Calculated properties

crystal  space group  system  observed  functional  remark  result
LiCu3TiTe4  P-43m  neutral Li-on-Ti antisite, 36-atom cell  undoped LiCu3TiTe4 (P-43m): band gap 1.34 eV (powder, diffuse reflectance)  HSE06 hybrid DFT  -  computed largest gap near EF 1.518 eV; computed gap between the highest occupied and lowest unoccupied levels 0.000 eV
AlIn6PSb6  P1  -  -  HSE06 hybrid DFT  -  computed largest gap near EF 0.798 eV; computed gap between the highest occupied and lowest unoccupied levels 0.798 eV
HfO3Sr  Cmcm  -  HfO3Sr (cubic perovskite, Pm-3m): band gap 6.1 eV  DFT-LDA  -  computed largest gap near EF 3.869 eV; computed gap between the highest occupied and lowest unoccupied levels 3.869 eV
MgPb7Se8  P-1  -  -  HSE06 hybrid DFT  -  computed largest gap near EF 0.983 eV; computed gap between the highest occupied and lowest unoccupied levels 0.983 eV
Al4Ga4Se5Te3  P3m1  tellurium-site arsenic (As_Te) (site 1 of 3), 1 out of 9  -  r2SCAN+D3(BJ)  -  computed largest gap near EF 0.461 eV; computed gap between the highest occupied and lowest unoccupied levels 0.000 eV
Sc2InAlN4  Cmmm  Cd substituting for Sc, 1 in 8  -  HSE06 hybrid DFT  -  computed largest gap near EF 2.228 eV; computed gap between the highest occupied and lowest unoccupied levels 0.000 eV
CI12Zr6  R-3  iodine-site bromine (Br_I) (3-fold site), 1 out of 24  -  HSE06 hybrid DFT  -  computed largest gap near EF 1.197 eV; computed gap between the highest occupied and lowest unoccupied levels 0.654 eV
Sr2In4O7N  P1  far pair  -  DFT (PBEsol)  doubtful  computed largest gap near EF 0.801 eV
InScTe3  Cc  -  -  MS-PBEl  -  computed largest gap near EF 0.679 eV; computed gap between the highest occupied and lowest unoccupied levels 0.679 eV
Ag2F6Mn  C2/m  -  -  HSE06 hybrid DFT  doubtful  computed largest gap near EF 3.320 eV; computed gap between the highest occupied and lowest unoccupied levels 3.320 eV; highest spin magnetic moment among all atomic sites 2.694 Bohr magnetons
WMo2S6  Cm  neutral S-on-Mo antisite, 36-atom cell  -  rev-vdW-DF2  -  computed largest gap near EF 0.358 eV; computed gap between the highest occupied and lowest unoccupied levels 0.358 eV
Bi2GeTe4  R-3m  bismuth-site phosphorus (P_Bi), 1 out of 8  undoped Bi2GeTe4 (R-3m): band gap 0.23 eV  GW (G0W0 from r2SCAN)  -  computed largest gap near EF 0.750 eV; computed gap between the highest occupied and lowest unoccupied levels 0.750 eV
CdGeO4Zn  Cm  neutral cadmium vacancy (V_Cd) (5-fold site), supercell of 28 atoms  -  r2SCAN meta-GGA  -  computed largest gap near EF 1.491 eV; computed gap between the highest occupied and lowest unoccupied levels 0.000 eV
Ag4Se4Si  Cm  silver-site cobalt (Co_Ag) (site 2 of 3), 1 out of 16  -  HSE06 hybrid DFT  -  computed largest gap near EF 0.803 eV; computed gap between the highest occupied and lowest unoccupied levels 0.803 eV; total magnetization of the cell 2 Bohr magnetons; highest spin magnetic moment among all atomic sites 1.842 Bohr magnetons
Al2Ga3N4P  Cm  neutral aluminum-on-gallium antisite (Al_Ga) (site 1 of 3), supercell of 30 atoms  -  HSEsol  -  computed largest gap near EF 1.237 eV; computed gap between the highest occupied and lowest unoccupied levels 1.237 eV
AtCuO2Sr2  R-3m  -  -  HSE06 hybrid DFT  -  computed largest gap near EF 3.197 eV; computed gap between the highest occupied and lowest unoccupied levels 3.197 eV
In2S4Te  I4/m  neutral tellurium vacancy (V_Te), supercell of 28 atoms  -  HSE06 hybrid DFT  -  computed largest gap near EF 2.001 eV; computed gap between the highest occupied and lowest unoccupied levels 0.000 eV; total magnetization of the cell 2 Bohr magnetons; highest spin magnetic moment among all atomic sites 0.508 Bohr magnetons
Zn3WN4  Pmn21  P substituting for N (site 3 of 3), 12.5% P  undoped Zn3WN4 (Pmn21): band gap 4.0 eV (powder, diffuse reflectance)  HSE06 hybrid DFT  -  computed largest gap near EF 2.780 eV; computed gap between the highest occupied and lowest unoccupied levels 2.780 eV
CaPS3  P21/c  sulfur-site tellurium (Te_S) (site 3 of 3), 1 out of 24  -  HSE06 hybrid DFT  -  computed largest gap near EF 3.550 eV; computed gap between the highest occupied and lowest unoccupied levels 3.550 eV
F6FrOs  R-3  neutral lithium interstitial (Li_i), supercell of 24 atoms  -  DD-r2SCANH  doubtful  computed largest gap near EF 2.854 eV
Al2As3In  P3m1  arsenic-site phosphorus (P_As) (site 2 of 6), 1 out of 24  -  r2SCAN meta-GGA  -  computed largest gap near EF 1.365 eV; computed gap between the highest occupied and lowest unoccupied levels 1.365 eV
Cl9Nb2S4Tl5  Immm  -  -  DFT (PBEsol)  -  computed largest gap near EF 1.397 eV; computed gap between the highest occupied and lowest unoccupied levels 1.397 eV
Al3As7Ga4  R3  neutral native aluminum interstitial (Al_i), supercell of 42 atoms  -  DFT (PBEsol)  doubtful  computed largest gap near EF 0.412 eV
delafossite CuGaO2  R-3m  gallium-site bismuth (Bi_Ga), Bi doping level: 7.69%  undoped CuGaO2 (R-3m): band gap 2.55 eV (powder, optical absorption)  HSE06 hybrid DFT  -  computed largest gap near EF 2.580 eV; computed gap between the highest occupied and lowest unoccupied levels 2.580 eV